Computed values

GGA-PBEsol predicts that the (11-20) surface of GaAl3O6 in R-3 (4.9 Å film) has a calculated smallest direct gap of 3.433 eV. As measured, GaAl3O6 (alloy, R-3c) has a band gap of 7.88 eV (film, XPS energy-loss onset).
GGA-PBEsol predicts that V(Hf)^{0} in ordered Hf0.5Ti0.5O2 in No. 12 (supercell of 36 atoms) has a mean outward shift of the defect site's first shell of neighbours of 0.172 Å and a largest shift of a host atom of 0.516 Å.
RPBE gives a (100) slab of rutile tin dioxide in No. 136 (slab thickness = 4.8 Å) an ionization potential of 7.75 eV. In the lab, SnO2 (rutile, P42/mnm) shows an ionisation energy of 8.5 eV.
GGA-PBE predicts that V(N)^{0} in ordered Sc0.5Al0.5N in No. 166 (supercell of 28 atoms) has a calculated widest gap near the Fermi level of 0.343 eV and a calculated gap between filled and empty levels of 0.000 eV.
GGA-PBE predicts that a (010) slab of TiTaAl4 in No. 38 (slab thickness = 5.8 Å) has a density of states within about 0.2 eV of the Fermi level of 0.598 states/eV per atom.
GGA-PBE gives RbTiPBr2 in No. 187 a density of states within about 0.4 eV of the Fermi level of 0.329 states/eV per atom.
DFT-LDA gives V(Zn)^{0} in Heusler Ni2ZnGe (32-atom host supercell, chemical potentials taken from the elemental phases) (remark: doubtful: it includes the strain energy of another functional's geometry) a formation energy of 1.29 eV.
MACE-MPA-0 (machine-learned potential) gives Hf3Rh3Si2Ge in No. 174 a formation energy of -1.00 eV/atom.
r²SCAN predicts that Pb5HfTi4O15 in Cm has a lattice constant a of 10.09 Å, a lattice constant b of 5.569 Å and a lattice constant c of 11.90 Å.
HSE predicts that rhombohedral barium titanate has a calculated widest gap near the Fermi level of 3.742 eV and a calculated gap between filled and empty levels of 3.742 eV. Experimentally, BaTiO3 (P4mm) has a band gap of 3.4 eV.
PET-OMat-S (machine-learned potential) gives a (11-20) slab of NiFe in No. 166 (slab thickness = 3.8 Å) a surface energy of 2.30 J/m2.
GGA-PBEsol predicts that a (001) slab of B1 niobium carbide (slab thickness = 4.4 Å) has a density of states within about 0.2 eV of the Fermi level of 0.355 states/eV per atom.